DFT results

PET-OMAD-S (machine-learned potential) run on intermetallic CaAu2In in Fm-3m finished: lowest zone-centre optic mode frequency (negative when imaginary) = 53.74 1/cm
r²SCAN run on NaLaHfTiO6 in F-43m finished: calculated band-gap energy = 2.91 eV
r²SCAN run on ordered InAs0.5Sb0.5 in P3m1, at 3 GPa finished: lowest zone-centre optic mode frequency (negative when imaginary) = 30.08 1/cm
PET-OMat-S (machine-learned potential) run on ZrSi2O6 in C222, -3% uniaxial strain along [010] finished: average volume per atom = 17.3 Å³ per atom
PET-OMAD-S (machine-learned potential) run on zinc tin oxide ZnSnO3 in R3c, +0.75% uniaxial strain along [0001] finished: strain energy = 0.346 meV/atom, tension-positive uniaxial stress = 1.296 GPa
PW91 run on SnSi5C6 in P3m1 finished: electron effective mass = 0.43 m₀
r²SCAN run on tin silicide SnSi5 in P3m1, +1.2% shear strain between [0001] and [11-20] finished: average distance from each atom to its closest neighbor = 2.385 angstrom, min. Sn–1NN distance = 2.505 angstrom, distance from Sn to its farthest first-shell neighbor = 2.596 angstrom
PBE+U run on yttrium chromium cobalt oxide YCr3Co4O12 in Im-3 finished: maximum site-projected spin moment = 3.000 μB
PBEsol run on intermetallic MnFeCoSn in F-43m, -2.25% uniaxial strain along [110] finished: calculated band-gap energy = 0.00 eV
PBE run on rhodium boride Rh5B4 in P6_3/mmc (remark: doubtful: it includes the strain energy of another functional's geometry) finished: ΔHf = -0.33 eV atom⁻¹
r²SCAN run on ordered Sn0.5Si2.5C in Cm, -3% biaxial strain in the (001) plane finished: average volume per atom = 15.7 Å³ per atom
r²SCAN+rVV10 run on scandium bismuth aluminum oxide ScBiAl2O6 in R3 finished: average volume per atom = 10.3 Å³ per atom
PBE run on Co2GeSi in Pmma finished: average volume per atom = 12.2 Å³ per atom
PBE+D3(BJ) run on 3R-MoS2 in R3m finished: ρ = 5.160 g/cm3, average distance from each atom to its closest neighbor = 2.399 angstrom, lattice parameter a = 3.152 angstrom, c lattice constant = 17.96 angstrom, ⟨dNN⟩ (Mo site, 6-fold coordination) = 2.399 angstrom; vs experiment: density 5.0098 g/cm³ (3R, single crystal), a = 3.16, c = 18.33 Å (3R)
LDA run on ZrO2 in Pca21, -1.5% biaxial strain in the (001) plane, other dimensions held finished: strain energy = 9.172 meV/atom, avg. in-plane stress (+ = tension) = -9.291 GPa
PBEsol run on sodium antimonide NaSb in P2_1/c, -2.4% biaxial strain in the (100) plane finished: calculated band-gap energy = 0.30 eV; vs experiment: unstrained NaSb (monoclinic, P21/c): band gap 0.8 eV (approximate)
PET-OMat-S (machine-learned potential) run on intermetallic YCd3 in Fm-3m, at 2 GPa finished: average volume per atom = 22.5 Å³ per atom; vs experiment: YCd3 (Fm-3m) at ambient pressure: volume 25.45 Å³/atom (diffraction)
r²SCAN run on Ca4PBiO in I4mm, on the lattice of Ca4AsBiO finished: lowest zone-centre optic mode frequency (negative when imaginary) = 80.53 1/cm
PBE+U run on thallium chromium fluoride TlCrF5 in Pmn2_1 finished: lattice parameter a = 8.515 angstrom, cell parameter along the b axis = 7.862 angstrom, c lattice constant = 6.872 angstrom
PBE run on rubidium niobium nitride RbNbN2 in R-3m finished: lowest zone-centre optic mode frequency (negative when imaginary) = -202.7 1/cm
PBEsol run on molybdenum rhenium selenide MoReSe4, sheet finished: work function Φ = 4.32 eV
LAK run on strontium ruthenium zirconium oxide Sr2RuZrO6 in P4/mmm, at 8 GPa finished: net spin moment = 0.22 Bohr magnetons per atom
rev-vdW-DF2 run on SbBN2 in P3m1 (remark: doubtful) finished: c lattice constant = 15.21 angstrom
PBE run on La2NP in R-3m, -0.5% biaxial strain in the (0001) plane finished: lowest zone-centre optic mode frequency (negative when imaginary) = -107.5 1/cm
LDA run on Tl2TeCl6 in Fm-3m, +1.5% biaxial strain in the (001) plane, other dimensions held (remark: doubtful) finished: hole effective mass (harmonic mean over directions) = 3.018 m₀
PBEsol run on ordered ZnSe0.25Te0.75 in P3m1 finished: ρ = 5.652 g/cm3, average distance from each atom to its closest neighbor = 2.556 angstrom, lattice parameter a = 4.211 angstrom, c lattice constant = 13.84 angstrom, ⟨dNN⟩ (Zn site, 4-fold coordination) = 2.585 angstrom
PBEsol run on rubidium potassium tantalum oxide RbKTa2O6 in Amm2 finished: ΔHf = -2.72 eV atom⁻¹
PET-MAD-S 1.6+D3(BJ) (machine-learned potential) run on BiSb3Se3Te3 in R3m, +0.8% uniaxial strain along [100] finished: strain energy = 0.299 meV/atom, tension-positive uniaxial stress = 0.386 GPa
PBE run on barium zirconium titanium oxide Ba3ZrTi2O9 in Amm2, -1% uniaxial strain along [100] finished: distance from Zr to its farthest first-shell neighbor = 2.244 angstrom, avg. transverse strain εT = 0.450 %
MACE-MPA-0 (machine-learned potential) run on manganese ruthenium phosphide MnRuP2 in P-6m2, at 3 GPa finished: average volume per atom = 12.8 Å³ per atom
GFN1-xTB (tight binding) run on InGa3N4 in Cm, +0.5% biaxial strain in the (100) plane finished: strain energy = 0.412 meV/atom, avg. in-plane stress (+ = tension) = 0.925 GPa
PBE run on ordered In0.75Ga0.25Bi in P-43m, on the lattice of In3GaSb4 finished: average distance from each atom to its closest neighbor = 2.779 angstrom, ⟨dNN⟩ (Bi site, 4-fold coordination) = 2.830 angstrom